Calculated properties

tetragonal Pb2HfNbO6 (#107) by MACE-MPA-0 (machine-learned potential) → V/N 14.5 Å³ per atom
cubic Mg3Pd3As4 (#215), +1.6% uniaxial strain parallel to [111] by MACE-MPA-0 (machine-learned potential) → V/N 21.5 Å³ per atom
monoclinic ordered Ta1.6Nb0.4C (#12), +4.5% uniaxial strain parallel to [100] by PBEsol → V/N 13.9 Å³ per atom
trigonal MgZnSSe (#156) by r2SCAN → V/N 22.7 Å³ per atom
rhombohedral Li4AuCuSb2 (#160), biaxially strained by +2% in the (0001) plane by PBEsol → V/N 16.8 Å³ per atom
tetragonal Cs2AuInBr6 (#123) by PBEsol → V/N 32.7 Å³ per atom
gamma′-Fe4C (#221) by PBEsol → V/N 10.4 Å³ per atom
chalcopyrite ZnSnP2 (#122) by PBEsol → V/N 22.3 Å³ per atom
hexagonal ZrTaN2 (#187), -2.25% uniaxial strain parallel to [11-20] by PET-MAD-S 1.6 (machine-learned potential) → V/N 11.0 Å³ per atom
monoclinic BaCaTi2O6 (#6), pressurized to 12 GPa by rigid-ion Morse (force field) (remark: doubtful) → V/N 11.4 Å³ per atom
rhombohedral Pb2ZrSnO6 (#160) by PBE → V/N 14.6 Å³ per atom
wurtzite GaAs by PBE+D3 → V/N 23.5 Å³ per atom; vs observed: GaAs (F-43m): volume = 22.59 Å³/atom (diffraction)
orthorhombic TiSi (#65) by PBEsol → V/N 14.1 Å³ per atom
CuPt-ordered In0.5Ga0.5Sb (#160) by PET-OMAD-S (machine-learned potential) → V/N 31.6 Å³ per atom
normal spinel Mg2TiO4 (Fd-3m) by optB88-vdW → V/N 10.8 Å³ per atom
tetragonal WS3 (#129) by LDA → V/N 27.1 Å³ per atom
rhombohedral TiZr2Al (#166) by PBE → V/N 19.9 Å³ per atom
tetragonal TaNiAl2 (#119), -1.5% uniaxial strain parallel to [001] by MACE-MPA-0 (machine-learned potential) → V/N 14.7 Å³ per atom
rhombohedral ordered Ga0.5Al0.5P (#160) by PET-OMAD-S (machine-learned potential) → V/N 20.3 Å³ per atom
cubic Li6MgI8 (#225) by PBEsol → V/N 27.4 Å³ per atom
MgZn5O6 (P3m1), +1% biaxial strain in the (0001) plane by PBE → V/N 12.5 Å³ per atom
anatase-type ZrO2 (#141) by MACE-MPA-0 (machine-learned potential) → V/N 15.0 Å³ per atom; vs observed: ZrO2 (P21/c): volume = 11.72 Å³/atom (diffraction)
Nd3Fe6Bi2Sb3 (Pmmn) by PBE → V/N 21.2 Å³ per atom
cubic PtNiSi (#216) by LDA → V/N 13.9 Å³ per atom